First-principles data

Q: What does DFT (PBEsol) give for rhombohedral ZnSnN2 (zinc tin nitride) in R3m?
A: The bulk modulus is 141 GPa.

Q: What does PET-MAD-S 1.6 (machine-learned potential) give for monoclinic In2ScAlN4 in Cm?
A: The bulk modulus is 153 GPa.

Q: What does Tersoff (force field) give for orthorhombic SiGe in Pmm2?
A: The bulk modulus is 86 GPa.

Task: estimate the PET-OMAD-S (machine-learned potential) result for β-tin Si in I41/amd.
Answer: bulk modulus 112 GPa
Experimentally, Si (Fd-3m) has a bulk modulus of 98 GPa (isothermal).

Q: What does MACE-MPA-0 (machine-learned potential) give for Sn3S2Se in P-3m1?
A: The bulk modulus is 53 GPa.

Q: What does r2SCAN+D3(BJ) give for beta-LiPb?
A: The bulk modulus is 39 GPa.

Task: estimate the PET-OMAD-S (machine-learned potential) result for Sn5STe4 in I4/mmm.
Answer: bulk modulus 44 GPa

Q: What does MACE-MPA-0 (machine-learned potential) give for AgCu5Al6 in Pmmm?
A: The bulk modulus is 107 GPa.

Task: estimate the PET-OMat-S+D3(BJ) (machine-learned potential) result for cubic gallium nitride (at 4 GPa).
Answer: bulk modulus 193 GPa
In the lab, GaN (hexagonal, P63mc) at ambient pressure shows a bulk modulus of 188 GPa.

Q: What does PET-OMat-S (machine-learned potential) give for ZrN in P63/mmc?
A: The bulk modulus is 230 GPa.
Experiment gives ZrN (Fm-3m) a bulk modulus of 248 GPa.

Task: estimate the PBE+D3(BJ) result for LiAsO2 in R-3m.
Answer: bulk modulus 102 GPa

Task: estimate the DFT (PBEsol) result for tetragonal SnSi7 in P-4m2.
Answer: bulk modulus 84 GPa

Q: What does SevenNet-0 (machine-learned potential) give for CaSrGe2O6 in P4/mmm?
A: The bulk modulus is 167 GPa.

Q: What does PET-MAD-S 1.6 (machine-learned potential) give for tetragonal ZrMoC2 in P4/mmm (lattice fixed to that of TaMoC2)?
A: The bulk modulus is 351 GPa.

Task: estimate the DFT (PBE) result for monoclinic B3Al2As5 in C2.
Answer: bulk modulus 97 GPa

Task: estimate the PET-MAD-S 1.6 (machine-learned potential) result for ScInN2 in P4/mmm.
Answer: bulk modulus 195 GPa

Q: What does DFT (PBE) give for hexagonal Ba3SSe2 in P-6m2?
A: The bulk modulus is 37 GPa.

Q: What does Stillinger-Weber (force field) give for trigonal Cd4HgS5 in P3m1?
A: The bulk modulus is 62 GPa.

Task: estimate the PET-OMAD-S+D3(BJ) (machine-learned potential) result for trigonal In3GaSe4 in P3m1.
Answer: bulk modulus 36 GPa

Task: estimate the PET-OMat-S (machine-learned potential) result for orthorhombic TiWCoAl in Pmmm.
Answer: bulk modulus 171 GPa

Q: What does PET-OMat-S (machine-learned potential) give for monoclinic Ti3Ni3Al2 in Pm?
A: The bulk modulus is 128 GPa.

Q: What does PET-OMat-S (machine-learned potential) give for Ni3RhAl4 in Im-3m?
A: The bulk modulus is 164 GPa.

Task: estimate the GFN1-xTB (tight binding) result for BP in P63/mmc.
Answer: bulk modulus 77 GPa
Measurements on BP (cubic zinc-blende, F-43m) find a bulk modulus of 179 GPa (single crystal, 300 K, single-crystal synchrotron XRD in diamond anvil cell).

Q: What does SevenNet-l3i5 (machine-learned potential) give for tetragonal K2Na2OCl2 in I4/mmm?
A: The bulk modulus is 18 GPa.

Q: What does PET-OMAD-S (machine-learned potential) give for TlPbI3 in Pm-3m?
A: The bulk modulus is 20 GPa.

Q: What does PET-OMAD-S (machine-learned potential) give for rhombohedral CsRbClI in R3m?
A: The bulk modulus is 12 GPa.

Task: estimate the DFT (PBE) result for tetragonal MgHgSe2 in P-4m2.
Answer: bulk modulus 44 GPa

Task: estimate the DFT (PBE) result for orthorhombic TaSi in Cmmm.
Answer: bulk modulus 179 GPa

Task: estimate the PET-MAD-S 1.6 (machine-learned potential) result for rhombohedral Sc4Te2Se in R-3m.
Answer: bulk modulus 69 GPa

Q: What does PET-OMat-S+D3(BJ) (machine-learned potential) give for InTe in P63/mmc (on the lattice of InSe)?
A: The bulk modulus is 57 GPa.
As measured, InTe (I4/mcm) has a bulk modulus of 28.7 GPa (high-pressure diffraction).

Q: What does SevenNet-0 (machine-learned potential) give for NbSi6C7 in R3m?
A: The bulk modulus is 205 GPa.

Task: estimate the rVV10 result for trigonal BiTe (bismuth monotelluride) in P-3m1 (lattice fixed to that of SbTe).
Answer: bulk modulus 51 GPa